DFT results

With rev-vdW-DF2, we obtain for bcc tantalum an average volume per atom of 17.9 A^3/atom. Measurements on it find a volume of 18.06 Å³/atom (diffraction).
With r2SCANh, we obtain for Tl₂Hg₃Se₄ in C2/c, monoclinic an average volume per atom of 29.3 A^3/atom. As measured, it has a volume of 27.26 Å³/atom (293 K, diffraction).